MgSiP2 [Pna21] by HSE06@PBE → theoretical band gap 2.55 eV [expt.: MgSiP2 (chalcopyrite, I-42d): band gap 2.34 eV (UV-vis-NIR transmittance)]
Sn3SSeTe [P3m1], on the lattice of Pb3SSeTe by MS2 → theoretical band gap 0.36 eV
Al$_2$MgO$_6$Zr [#121], at 5 GPa by HSE06@PBE → theoretical band gap 4.64 eV
GaLiPd$_2$ [#225], in the unit cell of LiPd$_2$Sn by DFT (PBEsol) → theoretical band gap 0.00 eV
Cd$_6$SSe$_3$Te$_2$ [#156] by DFT (PBEsol) → theoretical band gap 0.00 eV
RbSb$_2$ [#12] by TPSS → theoretical band gap 0.42 eV
Al$_2$As$_6$GaIn$_3$ [#156], in the unit cell of In$_3$GaAl$_2$P$_6$ by DFT (PBEsol) → theoretical band gap 0.32 eV
MnPTe3 [C2/m], -3% biaxial strain in the (001) plane by vdW-DF → theoretical band gap 0.00 eV